- (10-10)-oriented w-AlN surface, 13.5 Å slab: LDA computed minimum direct band gap 2.852 eV; vs experimental value: bulk AlN (wurtzite, P63mc): band gap 6.2 eV (300 K, direct)
- ordered GaSe0.5S0.5 [P3m1]: HSE06@PBE computed minimum direct band gap 2.087 eV
- BN [P-6m2]: HSE06 computed minimum direct band gap 5.839 eV; vs experimental value: BN (hexagonal (h-BN), P63/mmc): smallest direct gap 6.45 eV (film, doped, 300 K, photocurrent excitation spectroscopy)
- (001)-oriented Li4PH surface [I41/a], 12.1 Å slab: HSE06@PBE computed minimum direct band gap 2.242 eV
- (100)-oriented ordered Zr0.5Ti0.5O2 surface [Pmn21], 3.9 Å slab: HSE06+D3(BJ) computed minimum direct band gap 5.946 eV; vs experimental value: bulk Zr0.5Ti0.5O2 (alloy, Pbcn): band gap 3.65 eV (diffuse reflectance at room temperature)
- wurtzite GaAs [P63mc]: HSE06@PBE computed minimum direct band gap 1.117 eV; vs experimental value: GaAs (F-43m): band gap 1.43 eV (bulk)
- rock-salt BaSe [Fm-3m], (110) surface, 9.3 Å film: HSE06@PBE computed minimum direct band gap 2.886 eV; vs experimental value: bulk BaSe (NaCl type, Fm-3m): smallest direct gap 3.66 eV (single crystal, 2 K, direct gap at X point)
- matlockite-type PbFBr: rev-vdW-DF2 computed minimum direct band gap 2.521 eV
- InSe (indium selenide) [R3m], 2D slab, 3-layer: LDA (VWN) computed minimum direct band gap 0.723 eV; vs experimental value: bulk InSe (rhombohedral, R3m): smallest direct gap 1.35 eV
- anatase HfO2 [I41/amd], (110) surface, 4.2 Å film: HSE06@PBE computed minimum direct band gap 4.522 eV; vs experimental value: bulk HfO2 (monoclinic, P21/c): smallest direct gap 5.61 eV (powder, 300 K, diffuse reflectance)
- ordered W0.5Mo0.5Se2 [Pmma], 2D slab, 2-layer: HSE06@PBE computed minimum direct band gap 1.757 eV; vs experimental value: bulk W0.5Mo0.5Se2 (alloy, P63/mmc): smallest direct gap 1.6 eV (80 K, reflectance)
- RbLiS (rubidium lithium sulfide) [P4/nmm], (100) surface plane, 13.1 Å slab: PBE computed minimum direct band gap 2.368 eV